Simulation summary

1. CuAl2O4 spinel: r²SCAN0 calculated least direct gap 4.44 eV
2. Ni3(BO3)2 (space group Pnnm, orthorhombic): DFT-HSE06 volume 9.1 Å³/atom [measured: volume 9.07 Å³/atom (diffraction)]
3. KPb2Cl5 (space group P21/c, monoclinic): r²SCAN0 (remark: it relaxed far from the starting structure) highest phonon at Γ with LO-TO splitting 233 cm⁻¹
4. GdRh2Si2 (space group I4/mmm): optB86b-vdW (remark: in its own antiferromagnetic order) magnetic moment 0.00 μB/atom
5. Be2SiO4 (space group R-3): revTPSS calculated band gap 6.01 eV [measured: band gap 8.5 eV (single crystal, 300 K, estimate from VUV reflection and luminescence excitation spectra)]
6. B11 TiAu (space group P4/nmm): AM05 lattice constant a 3.303 Å, lattice constant c 6.007 Å [measured: a = 3.33 Å (TiCu type (B11), room-temperature phase)]
7. TiCl4 (space group P21/c): DFT-PBEsol volume 34.0 Å³/atom [measured: volume 29.62 Å³/atom (150 K, diffraction)]
8. trigonal Li2ZrF6: vdW-DF-cx volume 11.3 Å³/atom [measured: volume 11.12 Å³/atom (diffraction)]
9. zinc-blende BeSe (space group F-43m, cubic): MS2 formation energy -0.93 eV/atom
10. Rb2TeI6 (space group Fm-3m, cubic), geometry from r2SCAN plus rVV10 nonlocal correlation: G₀W₀@r²SCAN, plus r²SCAN's shift by spin-orbit coupling calculated least direct gap 2.41 eV
11. Cs2HgSe2 (space group Pbam, orthorhombic): r²SCAN+rVV10 formation energy -1.05 eV/atom
12. AsI3 (space group R-3, rhombohedral): HSE06+D3 formation energy -0.18 eV/atom [measured: formation enthalpy -58.2 kJ/mol (D0_5, trigonal, 298 K)]
13. ScOs2 (space group P63/mmc): RPBE formation energy -0.38 eV/atom
14. rock-salt YbAs: BLYP lattice constant a 5.925 Å [measured: a = 5.698 Å (diffraction)]
15. A15 Mo3Al: PET-OMATPES (a learned potential that was trained on r²SCAN), at its own relaxed structure and not DFT's formation energy -0.24 eV/atom
16. 2H-MoSe2: DFT-r2SCAN (remark: of the electrons alone, at long wavelengths) refractive index 3.48, birefringence 1.56 [measured: refractive index 4.22, size of the birefringence 1.44 (layered, uniaxial, at 1550 nm, optically negative, spectroscopic ellipsometry)]
17. fcc Ir (space group Fm-3m): DFT-r2SCAN volume 14.2 Å³/atom [measured: volume 14.15 Å³/atom (diffraction)]
18. spinel ZnCr2S4: RPBE (remark: the highest polar mode's) TO phonon at Γ 346 cm⁻¹
19. NaCl-type CaTe: B3LYP formation energy -1.94 eV/atom [measured: formation enthalpy -65 kcal/mol, or -1.41 eV/atom (NaCl type, 298 K)]
20. rock-salt ZrN (space group Fm-3m): optB86b-vdW formation energy -1.97 eV/atom [measured: formation enthalpy -1.89 eV/atom (298 K)]
21. rock-salt LiH: PET-OMAD, harmonic, on a structure that the potential relaxed and DFT didn't (remark: without LO-TO splitting) highest zone-center phonon 546 cm-1 [measured: highest zone-centre phonon 592.4 cm⁻¹]
22. BaFe12O19 (space group P63/mmc): MS2 lattice constant a 5.634 Å, lattice constant c 21.604 Å [measured: a = 5.88, c = 23 Å (M-type hexaferrite)]
23. zinc-blende CuCl: vdW-DF2 volume 22.1 Å³/atom [measured: volume 19.90 Å³/atom (diffraction)]
24. Mn2Mo3O8 (space group P63mc, hexagonal): r²SCANh lattice constant a 5.765 Å, lattice constant c 10.268 Å [measured: a = 5.798, c = 10.271 Å (single crystal, 300 K, single-crystal X-ray diffraction)]
25. alpha-TeO2: B3LYP (remark: of the electrons alone, at long wavelengths) refractive index 2.10, birefringence 0.115 [measured: refractive index 2.27 (at 633 nm), size of the birefringence 0.16 (paratellurite, single crystal, at 589 nm)]
26. rutile TiO2: BEEF-vdW isotropic shear modulus 109 GPa, isotropic Young's modulus 276 GPa, isotropic Poisson's ratio 0.270, elastic constant C11 251 GPa, elastic constant C12 160 GPa, elastic constant C13 142 GPa [measured: shear modulus 110 GPa (rutile, 298 K), Young's modulus 284.2 GPa (rutile, polycrystal, 298 K), Poisson's ratio 0.276 (Hill average of measured elastic constants), C11 284.2 GPa (rutile, single crystal, 100 K), C12 176.6 GPa (rutile), C13 147 GPa (single crystal, 300 K)]
27. CaF2-type CoSi2: revPBE lattice constant a 5.382 Å [measured: a = 5.35 Å (C1)]
28. BaCu2GeS4 (space group P3121, trigonal): DFT-r2SCAN cohesive energy 4.16 eV per atom
29. Nb2AlC MAX phase: DFT-r2SCAN elastic constant C11 328 GPa, elastic constant C13 124 GPa, elastic constant C33 312 GPa, elastic constant C66 111 GPa
30. cubic CrN: MACE-MPA-0 (a learned potential that was trained on PBE), at its own relaxed structure and not DFT's formation energy -0.33 eV/atom [measured: formation enthalpy -123.5 kJ/mol (fcc, 298 K)]
31. EuTiO3 (space group Pm-3m, cubic): optB88-vdW formation energy -3.46 eV/atom
32. B11 ZrAg (space group P4/nmm): PET-MAD (a learned potential that was trained on r²SCAN), at its own relaxed structure and not DFT's formation energy -0.13 eV/atom